Computed values

w-boron monoarsenide; GFN1-xTB (tight binding); mean atomic volume 13 A^3/atom; vs expt.: BAs (F-43m): volume 13.63 Å³/atom (diffraction)